DFT results

Crystal & Symmetry & Case & Method & Remark & Result & lab value \\
\hline
CaCdO$_2$ & #123 & +2.4% biaxial strain in the (001) plane & LDA & without LO-TO splitting & ω$_{max}$(Γ) 443 cm-1 & - \\
AlRhCo$_2$ & #47 & - & PBEsol & doubtful & mean Fermi velocity ⟨v$_F$⟩ 2.076 10⁵ m/s & - \\
YV$_8$Ni$_4$ & #139 & - & PBE & - & lattice parameter a 8.585 Å; lattice constant c 4.899 Å & - \\
gamma-gallium(II) selenide & - & - & LDA & - & volume per atom 23.7 A^3/atom & GaSe (P63/mmc): volume = 24.13 Å³/atom (diffraction) \\
YSc$_4$N$_5$ & #166 & -4.5% biaxial strain in the (0001) plane, other dimensions held & PBEsol & - & average nearest-neighbour interatomic distance 2.198 Å; minimum distance from N to its nearest neighbors 2.186 Å; longest N bond length in the first coordination shell 2.297 Å & - \\
Cs2CdSeSO6 & R3m & at 3 GPa & LAK & - & computed E$_g$ 4.03 eV & - \\
GaAlPSb & #156 & +3.38% shear strain between [1-100] and [0001] & MACE-MPA-0 (machine-learned potential) & without LO-TO splitting & ω$_{max}$(Γ) 406 cm-1 & - \\
Ba$_2$ZrTiO$_6$ & #225 & -1% uniaxial strain along [110] & rigid-ion Morse (force field) & - & volume per atom 13.6 A^3/atom & - \\
lithium tantalate & #63 & - & MACE-MPA-0 (machine-learned potential) & - & volume per atom 14.8 A^3/atom & LiTaO3 (R3c): volume = 10.56 Å³/atom (diffraction) \\
K2NiO2 & I4/mmm & -1% biaxial strain in the (001) plane & PBEsol & - & volume per atom 19.1 A^3/atom & unstrained K2NiO2 (I4/mmm): volume = 20.06 Å³/atom (diffraction) \\
Al$_5$InN$_6$ & #10 & - & r²SCAN & - & harmonic mean of the directional hole effective masses 0.861 m_e & - \\
Hf$_2$TiMoSi$_4$ & #47 & at 6 GPa & PBE & - & longest Si bond length in the first coordination shell 2.998 Å; relative volume change -4.060 % & - \\
SiO2 & P6222 & - & rev-vdW-DF2 & doubtful & harmonic mean of the directional hole effective masses 2.779 m_e & - \\
zinc-blende gallium(III) phosphide & #216 & - & PBE & - & computed E$_g$ 1.58 eV & band gap = 2.26 eV (cubic, 300 K) \\
V7SbO12 & C2/m & - & PBE+U & - & maximum atom-resolved spin moment 1.970 Bohr magnetons & - \\
ZnAl$_2$ZrN$_4$ & #6 & - & WC & - & computed E$_g$ 2.43 eV & - \\
PtNiSi$_2$ & #26 & - & PET-OMAD-S (machine-learned potential) & without LO-TO splitting & ω$_{max}$(Γ) 411 cm-1 & - \\
SrCaO2 & R-3m & -1.2% uniaxial strain along [0001] & PBEsol & - & harmonic mean of the directional hole effective masses 0.824 m_e & - \\
cesium fluorosilicate & #225 & - & PBEsol & without LO-TO splitting & ω$_{max}$(Γ) 712 cm-1 & highest zone-centre phonon = 723 cm⁻¹ (powder, infrared absorption in Nujol mull) \\
ordered PbS$_{0.5}$Se$_{0.5}$ & #166 & - & rSCAN & - & computed E$_g$^dir 0.659 eV & PbS0.5Se0.5 (alloy, Fm-3m): band gap = 0.33 eV (300 K) \\
Sn$_4$Ge$_9$Pb$_3$ & #156 & - & r²SCAN & - & volume per atom 29.1 A^3/atom & - \\
iron arsenide & #194 & started as wurtzite & PBEsol & not the ground state & volume per atom 16.5 A^3/atom & FeAs (Pnma): volume = 13.81 Å³/atom (diffraction) \\
L12-ordered Fe$_3$Pt & - & - & MACE-MPA-0 (machine-learned potential) & - & lowest ω$_{opt}$(Γ) (< 0 if imaginary) 126.5 cm-1 & - \\
CoZn$_5$O$_6$ & #8 & - & MACE-MPA-0 (machine-learned potential) & not the ground state & volume per atom 12.4 A^3/atom & - \\
SnCdTe$_2$ & #166 & at 3 GPa & LDA & - & electronic density of states near the Fermi level (within about 0.2 eV) 0.291 states/eV per atom; mean Fermi velocity ⟨v$_F$⟩ 7.633 10⁵ m/s & - \\
Sc2AlN3 & C2/m & -3% uniaxial strain along [100] & PBEsol & - & longest N bond length in the first coordination shell 2.267 Å; avg. transverse strain ε$_T$ 0.614 % & - \\
Ba$_3$ZrSn$_2$O$_9$ & #65 & - & LDA+U & doubtful & harmonic mean of the directional hole effective masses 1.068 m_e & - \\
CsPbBr2Cl & P4/mmm & -0.8% biaxial strain in the (100) plane & PBEsol0 & - & computed E$_g$ 3.10 eV & unstrained CsPbBr2Cl (phase not stated): band gap = 2.57 eV (polycrystal) \\
TiMo$_5$ & #10 & - & BLYP & - & volume per atom 16.3 A^3/atom & - \\
Si4GeC3 & Cm & +1.5% uniaxial strain along [010] & PBE & - & lattice parameter a 12.35 Å; lattice constant b 3.266 Å; lattice constant c 5.776 Å; ρ 3.548 g/cm³; average nearest-neighbour interatomic distance 1.975 Å; minimum distance from Si to its nearest neighbors 1.905 Å & - \\
ordered Sn$_{0.5}$Ge$_{0.4}$Si$_{0.1}$ & #8 & - & r²SCAN & - & lattice parameter a 14.27 Å; lattice constant b 4.306 Å; lattice constant c 10.54 Å; ρ 5.360 g/cm³; average nearest-neighbour interatomic distance 2.547 Å; interaxial angle β in the conventional cell 119.2 ° & - \\
W$_5$N$_6$ & #193 & - & MACE-MPA-0 (machine-learned potential) & - & lowest ω$_{opt}$(Γ) (< 0 if imaginary) -57.80 cm-1 & - \\